1. rhombohedral Si7CGe6 [R3, rhombohedral], neutral fluorine interstitial, cell size N_atoms = 28: SOGGA (remark: doubtful) net magnetic moment of the simulation cell (spin only) 0.108 μB, largest local spin magnetic moment μ_spin 0.008 μB
2. orthorhombic RbAgO2 [Pmmm, orthorhombic], fluorine dopant on an oxygen site, site fraction 1/16: optB86b-vdW net magnetic moment of the simulation cell (spin only) 1 μB, largest local spin magnetic moment μ_spin 0.177 μB
3. triclinic Bi4V2O11 [P-1, triclinic], molybdenum dopant on a vanadium site, site fraction 1/4: r²SCAN net magnetic moment of the simulation cell (spin only) 1 μB
4. Ga4B2As5Sb [P3m1], neutral B vacancy (site 1 of 2), 36-atom cell: DFT-LDA net magnetic moment of the simulation cell (spin only) 0.972 μB, largest local spin magnetic moment μ_spin 0.070 μB
5. tetragonal YbMnSb2 [P4/nmm, tetragonal], neutral manganese vacancy, cell size N_atoms = 32: HSE (remark: doubtful; 4f moments left out) net magnetic moment of the simulation cell (spin only) 1.75 μB, largest local spin magnetic moment μ_spin 4.215 μB
6. MgLa2GeO6 [R-3], Nb substituting for Ge, 1 in 4: r²SCAN net magnetic moment of the simulation cell (spin only) 1 μB, largest local spin magnetic moment μ_spin 0.450 μB
7. trigonal SrRuTeO6 [P312, trigonal], fluorine dopant on an oxygen site, site fraction 1/18: WC net magnetic moment of the simulation cell (spin only) 4.999 μB, largest local spin magnetic moment μ_spin 1.202 μB
8. perovskite potassium metatantalate, chromium dopant on a tantalum site, x_Cr = 12.5%: TPSS net magnetic moment of the simulation cell (spin only) 1 μB, largest local spin magnetic moment μ_spin 0.917 μB
9. rhombohedral KClF6 [R-3, rhombohedral], selenium dopant on a chlorine site, site fraction 1/4: r²SCAN net magnetic moment of the simulation cell (spin only) 0.998 μB, largest local spin magnetic moment μ_spin 0.197 μB
10. Mo2CrPtN [P4/mmm], neutral Mo-on-Pt antisite, 30-atom cell: HSE (remark: doubtful) net magnetic moment of the simulation cell (spin only) 7.683 μB, largest local spin magnetic moment μ_spin 3.026 μB
11. rhombohedral calcium hexafluoroplatinate(IV) (CaPtF6) [R-3, rhombohedral], gallium dopant on a platinum site, site fraction 1/4: GGA-PBEsol net magnetic moment of the simulation cell (spin only) 1 μB, largest local spin magnetic moment μ_spin 0.143 μB
12. RbBC4N4 [I41/a], neutral Rb vacancy, 40-atom cell: DFT-LDA net magnetic moment of the simulation cell (spin only) 1 μB, largest local spin magnetic moment μ_spin 0.065 μB
13. α-strontium metasilicate, scandium dopant on a strontium site (site 1 of 2), site fraction 1/6: GGA-PBEsol net magnetic moment of the simulation cell (spin only) 0.938 μB, largest local spin magnetic moment μ_spin 0.479 μB
14. MgMnC2O6 [R-3], N substituting for O, 1 in 18: r2SCAN+rVV10 net magnetic moment of the simulation cell (spin only) 14 μB, largest local spin magnetic moment μ_spin 4.427 μB
15. rhombohedral SrBi2ZrO6 [R3, rhombohedral], tin dopant on a bismuth site (site 2 of 2), site fraction 1/8: GGA-PBEsol net magnetic moment of the simulation cell (spin only) 1 μB, largest local spin magnetic moment μ_spin 0.186 μB
16. monoclinic trilithium niobate (Li3NbO4) [P2/c, monoclinic], lead dopant on a lithium site (site 2 of 3), site fraction 1/12: DFT-LDA net magnetic moment of the simulation cell (spin only) 1 μB, largest local spin magnetic moment μ_spin 0.576 μB
17. LiBa2CuP2 [P-6m2], Zn substituting for Li, 1 in 4: r²SCAN (remark: doubtful) net magnetic moment of the simulation cell (spin only) 0.260 μB, largest local spin magnetic moment μ_spin 0.016 μB
18. tetragonal Na2TiGeO5 [P4/nmm, tetragonal], gallium dopant on a germanium site, site fraction 1/4: r2SCAN+D3(BJ)-ATM net magnetic moment of the simulation cell (spin only) 1 μB, largest local spin magnetic moment μ_spin 0.113 μB
19. high-pressure clinoenstatite (magnesium metasilicate), hydrogen dopant on an oxygen site (4-fold site), site fraction 1/24: DFT-LDA net magnetic moment of the simulation cell (spin only) 1 μB, largest local spin magnetic moment μ_spin 0.401 μB
20. cubic Sr2ZrGeO6 [Fm-3m, cubic], indium dopant on a germanium site, site fraction 1/4: GGA-PBEsol (remark: doubtful: the moment doesn't fit the electron count, so bands are partly filled on this k-mesh) net magnetic moment of the simulation cell (spin only) 0.778 μB, largest local spin magnetic moment μ_spin 0.092 μB
21. triclinic SrHfV2O8 [P-1, triclinic], neutral vanadium vacancy, cell size N_atoms = 36: r²SCAN net magnetic moment of the simulation cell (spin only) 1 μB, largest local spin magnetic moment μ_spin 0.328 μB
22. orthorhombic ordered CsLi2As0.5Sb0.5 [Pmm2, orthorhombic], lead dopant on a lithium site (next to 1 As, 3 Li and 2 Sb), site fraction 1/16: optB88-vdW (remark: doubtful) net magnetic moment of the simulation cell (spin only) 0.120 μB, largest local spin magnetic moment μ_spin 0.032 μB
23. MgGa2SnO6 [P-3m1], neutral Sn vacancy, 40-atom cell: MS2 (remark: doubtful: the moment doesn't fit the electron count, so bands are partly filled on this k-mesh) net magnetic moment of the simulation cell (spin only) 3.526 μB, largest local spin magnetic moment μ_spin 0.469 μB
24. trigonal CoPd [P3m1, trigonal]: HSE (remark: doubtful: the cells may be in different spin or electronic states, so their differences needn't come from the stated change) net magnetic moment of the simulation cell (spin only) 27.82 μB, largest local spin magnetic moment μ_spin 2.384 μB [experiment: CoPd (alloy, Fm-3m): ordered moment = 2 μB (for Co, neutron diffuse scattering)]